First-principles data

Task: estimate the r²SCAN result for SnSi₃O₈ (Fmm2).
Answer: mean electron mass 0.86 m_e

Task: estimate the MACE-MPA-0 (machine-learned potential) result for ScInSi₂O₇ (C2) (under uniaxial strain of +2% in the [010] direction).
Answer: energy relative to the unstrained cell 2.108 meV/atom and uniaxial stress, positive in tension 2.805 GPa

Task: estimate the r²SCANh result for InAl₂B₂N₅ (R3m).
Answer: theoretical smallest direct gap 2.008 eV

Q: What does r²SCAN+rVV10 give for GeBi₄Te₇ (P3̄m1)?
A: The theoretical smallest direct gap is 0.783 eV.
In experiments on it, the band gap is 0.22 eV (0 K).

Task: estimate the MACE-MPA-0 (machine-learned potential) result for Fe₂Pt₃PdNi₂ (Pmm2) (under uniaxial strain of -0.8% in the [001] direction).
Answer: volume 13.8 Å³/atom

Q: What does vdW-DF give for TlBi (P4/mmm)?
A: The volume is 35.9 Å³/atom.

Task: estimate the GFN1-xTB (tight binding) result for Si₂GeSn (P3m1) (+2.4% equibiaxial strain in (101̄0)).
Answer: volume 25.8 Å³/atom

Task: estimate the MACE-MPA-0 (machine-learned potential) result for AuCuSn₂ (P6̄m2).
Answer: elastic constant C44 23.56 GPa

Q: What does LDA give for CrPdOSe (Pm) (+3% strain along [100], no Poisson relaxation)?
A: The mean distance to the nearest neighbour is 2.068 Å, the shortest distance from O to its first shell of neighbours is 1.941 Å and the longest distance from O to its first shell of neighbours is 2.042 Å.

Task: estimate the PBE result for BaSbCl (Cc) (under uniaxial strain of +1.5% in the [010] direction).
Answer: density 4.251 g/cm³ and mean transverse strain -0.368 %

Task: estimate the r²SCAN result for PtCuAsS₂ (Cmc2₁) (under uniaxial strain of -1.2% in the [010] direction).
Answer: energy relative to the unstrained cell 0.942 meV/atom and uniaxial stress, positive in tension -1.493 GPa

Q: What does SCAN give for a sheet of GeBi2Se2Te2 (remark: doubtful)?
A: The electron affinity is 5.08 eV.

Task: estimate the PBE result for Co₃NiB₂ (Fmm2) (+1.5% strain along [010], no Poisson relaxation).
Answer: mean distance to the nearest neighbour 2.128 Å, shortest distance from Co to its first shell of neighbours 2.132 Å and longest distance from Co to its first shell of neighbours 2.694 Å

Task: estimate the GW (G0W0@PBE) result for Ge2SSe (Pmn21) (-1.5% uniaxial strain along [100]).
Answer: theoretical band gap 1.09 eV
In the lab, unstrained Ge2SSe (alloy, Pnma) shows a band gap of 1.38 eV (polarised absorption and photoreflectance).

Task: estimate the r²SCAN result for chalcopyrite AgAlS₂.
Answer: volume 21.2 Å³/atom
In the lab, it shows a volume of 20.80 Å³/atom (diffraction).

Q: What does PBEsol give for Al₂InGa₃As₆ (P31m) (-0.8% equibiaxial strain in (0001))?
A: The lowest optical phonon at the zone centre (negative if imaginary) is 52.12 cm⁻¹.